Pt2Pd3Ge2Si3 in P3m1 by SevenNet-0 (machine-learned potential) (remark: doubtful: it relaxed to a cell whose proportions differ from the given one's by over 8%; without LO-TO splitting) -> top optical phonon 296 cm⁻¹
NaNbS2 (sodium niobium sulfide) in P6_3/mmc by DFT-PBE -> volume 18.0 Å³ per atom [measured: volume = 17.81 Å³/atom (diffraction)]
L12 FeNi3 in Pm-3m, +1.5% uniaxial deformation along [001] by optB88-vdW -> density of states at the Fermi level 0.796 states/eV per atom, mean Fermi velocity 2.942 10⁵ m/s, spin polarisation near the Fermi level -62.43 %, largest spin moment on one atom 2.844 μB, energy relative to the unstrained cell 1.341 meV/atom, uniaxial stress, positive in tension 2.590 GPa [measured: unstrained FeNi3 (Pm-3m): ordered moment = 3 μB (for Fe, ordered alloy, approximate value, neutron scattering)]
HgZn3Se4 in P3m1 by DFT-r2SCAN -> lowest optical phonon at the zone centre (negative if imaginary) 25.75 cm⁻¹
Ru-Ni-Cu compound RuNiCu in P3m1, in the unit cell of CoNiCu by DFT-PBEsol -> mean distance to the nearest neighbour 2.430 Å, mean distance from the Ru site to its 12 nearest neighbours 2.488 Å
PtNi3SiGe3 in Pm, on the lattice of CoNi3SiGe3 by vdW-DF-cx -> density of states within about 0.2 eV of the Fermi level 0.313 states/eV per atom
Ca2SbBr in P-6m2 by PET-OMat-S (machine-learned potential) (remark: without LO-TO splitting) -> top optical phonon 196 cm⁻¹
SrZn2Si2 (strontium zinc silicide) in Imm2 by DFT-PBE -> volume 19.6 Å³ per atom
MgBeZn2S4 in R3m, +2.4% uniaxial strain along [1-100] by DFT-PBEsol -> hole mass (harmonic mean over directions) 0.513 m_e
KSrNb2O6 (potassium strontium niobium oxide) in P4/mmm by LAK -> density of states within about 0.2 eV of the Fermi level 0.185 states/eV per atom
GaAlO3 (gallium aluminum oxide) in R3c by DFT-PBEsol -> hole mass (harmonic mean over directions) 1.484 m_e
CuInGaO4 (copper indium gallium oxide) in R3m by rVV10 -> net moment 0.15 μB per atom